NiTi₃ (P4/mmm, No. 123) / EAM (force field) / volume: 16 A^3/atom
HfTiN2O (I4mm) / DFT-PBEsol / volume: 15 A^3/atom
Zn₂AgSrSi₂ (P-3m1, No. 164) / DFT-r2SCAN / volume: 20 A^3/atom
CuAg₂AsO₄ (I-4, No. 82) / MACE-MPA-0 (machine-learned potential) / volume: 15 A^3/atom
PNO (Cc, No. 9), under biaxial strain of -1.5% in the (001) plane / DFT-PBEsol / volume: 12 A^3/atom
AlY₂N₃ (Immm, No. 71) / optB86b-vdW / volume: 13 A^3/atom
CsCl-type RuTi / DFT (LDA) / volume: 14 A^3/atom; vs lab value: volume = 14.42 Å³/atom (diffraction)
InPd₂ (P-1, No. 2) / SevenNet-0 (machine-learned potential) / volume: 17 A^3/atom
Zn₅CaO₆ (C222, No. 21) / PET-OMAD-S (machine-learned potential) / volume: 13 A^3/atom
SnW₂S₃Se₃ (Cm, No. 8), under biaxial strain of -0.8% in the (001) plane / HSE06+D3(BJ) / volume: 19 A^3/atom
AlAgSiSe₄ (I-4, No. 82), -1% uniaxial strain parallel to [001] / DFT-PBEsol / volume: 24 A^3/atom
NbHf₂Zr₃N₆ (P3m1, No. 156) / MACE-MPA-0 (machine-learned potential) / volume: 12 A^3/atom